DFT results

compound; space group; system; theory; remark; theoretical lowest direct bandgap [eV]; experiment
SiGe7; Pmm2, No. 25; -; GFN1-xTB (tight binding); doubtful: the gap is so narrow that the bands may be crossed or inverted; 0.101; -
ScInGa2O6; P-3m1, No. 164; -; HSE03; -; 3.410; -
ZnS; P63/mmc, No. 194; -; PBEsol0; -; 3.489; ZnS (sphalerite, F-43m): band gap 3.7 eV (0 K)
TaVO5; Pm; -; HSE06; -; 2.433; -
Y2Ga3N5; Immm, No. 71; -; PBEsol; -; 0.326; -
AgYO2; P63/mmc, No. 194; -1% (11-20) biaxial strain; r2SCAN; -; 3.347; -
TaNb2VO10; P-4; -; HSE06; -; 3.493; -
K2Zn3P2I2; Ima2, No. 46; in the K2Zn3P2Br2 lattice; PBE0@PBE; -; 3.839; -
AlBAs2; R3m, No. 160; +2.4% axial strain in the [1-100] direction; HSE06@PBE; -; 0.966; -
Ga2AlPAs2; P3m1, No. 156; +0.75% (11-20) biaxial strain; r2SCAN; -; 1.425; -
wurtzite AlSb; -; strained +4.5% in shear between [11-20] and [0001]; PBEsol; -; 0.813; unstrained AlSb (F-43m): smallest direct gap 2.22 eV (300 K)
BaScGeH; P3m1, No. 156; in the BaAlGeH lattice; HSE06; -; 1.874; -
AlBN2; P3m1, No. 156; uniaxial ε_[0001] = +2.4%, ε_⊥ = 0; PBE0@PBE; -; 6.796; -
MgSiO3; R32, No. 155; -; GW (G0W0@PBE); -; 8.066; MgSiO3 (enstatite, Pbca): band gap 8.8 eV (300 K, normal-incidence specular reflectance)
Bi3AlO6; R3; -1.5% biaxial strain in the (0001) plane; PBE; -; 2.644; -
Sc2HfGeO7; Cmc21, No. 36; -; HSEsol; -; 3.379; -
S; P3221, No. 154; -; HSE06; -; 3.145; -
SnO2; -; sheet; rev-vdW-DF2; -; 2.835; -
Pb5STe4; I4/mmm, No. 139; under an applied pressure of 1 GPa; SCAN; -; 0.560; -
Ta2O5; Cmmm, No. 65; under an applied pressure of 5 GPa; HSE06@PBE; -; 4.609; Ta2O5 (Amm2) at ambient pressure: band gap 4.0 eV (powder, diffuse reflectance)
SnSi2C3; P3m1, No. 156; -2% (0001) biaxial strain; GW (G0W0@PBE); -; 2.566; -
P2Se3; Pnma, No. 62; -; PBE+D3(BJ); -; 0.784; -
Sc2O3; R-3c, No. 167; under an applied pressure of 2 GPa; r2SCAN; -; 5.039; Sc2O3 (bixbyite, Ia-3) at ambient pressure: band gap 6.3 eV
Ba8As4OH2; I4/mmm, No. 139; -; PBEsol; -; 0.562; -